First-principles data

| Compound | Symmetry | System | expt. | Theory | Remark | Result |
|---|---|---|---|---|---|---|
| intermetallic SrMg₂Hg₂ | I4/mmm | - | - | HISS | - | D(E) averaged from about 0.2 eV below to about 0.2 eV above E_F 0.481 states/eV per atom; elastic stiffness c11 30.08 GPa; elastic stiffness c12 44.13 GPa; elastic stiffness c13 34.37 GPa; elastic stiffness c33 61.23 GPa; elastic stiffness c44 24.53 GPa |
| cadmium europium antimonide Cd₂EuSb₂ | P3̄m1 | - | - | PBEsol+SOC | - | D(E) averaged from about 0.2 eV below to about 0.2 eV above E_F 0.726 states/eV per atom; max. atomic spin moment m_s 6.569 Bohr magnetons; maximum on-site orbital magnetic moment (absolute value) 0.226 Bohr magnetons |
| TaTiW4 | C2/m | -0.8% uniaxial strain along [010] | - | PBEsol | - | D(E) averaged from about 0.2 eV below to about 0.2 eV above E_F 0.645 states/eV per atom; elastic strain energy 1.142 meV/atom; uniaxial stress (tension positive) -2.779 GPa |
| Sc5Cu4Al | P4/mmm | - | - | r²SCAN+D3(BJ)-ATM | - | D(E) averaged from about 0.2 eV below to about 0.2 eV above E_F 0.650 states/eV per atom |
| manganese boride MnB₄ | Immm | +4.5% [001]/[100] shear strain | - | PBEsol | - | D(E) averaged from about 0.2 eV below to about 0.2 eV above E_F 0.157 states/eV per atom; near-E_F spin polarization -11.16 %; max. atomic spin moment m_s 0.553 Bohr magnetons; elastic strain energy 11.11 meV/atom; τ 10.91 GPa |
| AsS | F4̄3m | - | - | r²SCAN | - | D(E) averaged from about 0.2 eV below to about 0.2 eV above E_F 0.602 states/eV per atom; mean carrier speed at the Fermi energy 7.307 10⁵ m/s |
| Y₅CSe₄ | I4/m | - | - | r²SCAN+D3(BJ)-ATM | - | D(E) averaged from about 0.2 eV below to about 0.2 eV above E_F 0.429 states/eV per atom |
| intermetallic Ti₂Cu₂WRu₃ | P4mm | constrained to the Ta₂Ti₂WRu₃ lattice | - | rMS-RPBEl | - | D(E) averaged from about 0.2 eV below to about 0.2 eV above E_F 0.669 states/eV per atom |
| W | Fd3̄m | (001) biaxial strain, ε = +0.75% | - | vdW-DF3-opt2 | - | D(E) averaged from about 0.2 eV below to about 0.2 eV above E_F 1.371 states/eV per atom; elastic strain energy 0.583 meV/atom; average in-plane stress (tensile positive) 1.070 GPa |
| PtNi7 | P-6m2 | - | - | PBEsol | - | D(E) averaged from about 0.2 eV below to about 0.2 eV above E_F 1.901 states/eV per atom; near-E_F spin polarization -79.66 %; max. atomic spin moment m_s 0.702 Bohr magnetons; magnetocrystalline anisotropy K per atom (K > 0 for an easy axis) -0.037 meV/atom; uniaxial magnetocrystalline anisotropy constant K_u (positive for easy axis) -0.537 MJ/m³; orbital magnetic moment of the most magnetic element 0.038 Bohr magnetons |
| tantalum carbide TaC | P6̄2m | (101̄0) biaxial strain, ε = -2% | - | PBEsol | - | D(E) averaged from about 0.2 eV below to about 0.2 eV above E_F 0.659 states/eV per atom; elastic strain energy 8.431 meV/atom; average in-plane stress (tensile positive) -5.595 GPa |
| intermetallic LaY₂Ni₄Zn₂ | C2/m | - | - | MS1 | - | D(E) averaged from about 0.2 eV below to about 0.2 eV above E_F 0.661 states/eV per atom |
| intermetallic AlW₄Mo₅ | P4/mmm | - | - | MS-PBEl | doubtful | D(E) averaged from about 0.2 eV below to about 0.2 eV above E_F 0.670 states/eV per atom |
| intermetallic NbMnPtAl | F4̄3m | - | - | LDA | - | D(E) averaged from about 0.2 eV below to about 0.2 eV above E_F 1.050 states/eV per atom; mean carrier speed at the Fermi energy 2.354 10⁵ m/s; max. atomic spin moment m_s 0.003 Bohr magnetons; near-E_F spin polarization 24.42 % |
| Sc₂GeSe | Cmcm | - | - | PBEsol | - | D(E) averaged from about 0.2 eV below to about 0.2 eV above E_F 0.446 states/eV per atom |
| A15 Mo₃Si | Pm3̄n | -3% strain applied along the [001] axis | - | optB88-vdW | doubtful | D(E) averaged from about 0.2 eV below to about 0.2 eV above E_F 0.503 states/eV per atom |
| nickel iridium germanide Ni₅IrGe₃ | Amm2 | - | - | LDA | - | D(E) averaged from about 0.2 eV below to about 0.2 eV above E_F 0.392 states/eV per atom |
| MnRhCoSi | F-43m | -3% biaxial strain in the (001) plane, other dimensions held | - | PBEsol | - | D(E) averaged from about 0.2 eV below to about 0.2 eV above E_F 0.370 states/eV per atom; mean carrier speed at the Fermi energy 4.593 10⁵ m/s; near-E_F spin polarization 32.55 %; max. atomic spin moment m_s 3.219 Bohr magnetons; magnetocrystalline anisotropy K per atom (K > 0 for an easy axis) 0.051 meV/atom; uniaxial magnetocrystalline anisotropy constant K_u (positive for easy axis) 0.724 MJ/m³ |
| intermetallic Nb₃Pt₄ | I4/mmm | - | - | BLYP | - | D(E) averaged from about 0.2 eV below to about 0.2 eV above E_F 0.659 states/eV per atom |
| intermetallic NbCo₂Pb | Fm3̄m | - | - | PBEsol | - | D(E) averaged from about 0.2 eV below to about 0.2 eV above E_F 1.274 states/eV per atom; mean carrier speed at the Fermi energy 1.514 10⁵ m/s; near-E_F spin polarization -64.56 %; max. atomic spin moment m_s 0.781 Bohr magnetons |
| hexagonal Sb2Te | P-3m1 | -3% uniaxial strain along [11-20] | - | OFR2 | - | D(E) averaged from about 0.2 eV below to about 0.2 eV above E_F 0.085 states/eV per atom |
| L12 Fe3Ga | Pm-3m | -1.5% uniaxial strain along [111] | unstrained Fe3Ga (Fm-3m): ordered moment = 1.7 μB (for Fe) | PBEsol+SOC | - | D(E) averaged from about 0.2 eV below to about 0.2 eV above E_F 0.572 states/eV per atom; max. atomic spin moment m_s 2.290 Bohr magnetons; maximum on-site orbital magnetic moment (absolute value) 0.059 Bohr magnetons |
| intermetallic VRe | P2₁/m | +4.5% [010]/[100] shear strain | - | TPSS | - | D(E) averaged from about 0.2 eV below to about 0.2 eV above E_F 0.597 states/eV per atom; mean carrier speed at the Fermi energy 5.205 10⁵ m/s |
| hexagonal close-packed Lu | - | -0.75% strain applied along the [112̄0] axis | - | PBEsol | - | D(E) averaged from about 0.2 eV below to about 0.2 eV above E_F 1.646 states/eV per atom; mean carrier speed at the Fermi energy 3.017 10⁵ m/s; elastic strain energy 0.454 meV/atom; uniaxial stress (tension positive) -0.670 GPa |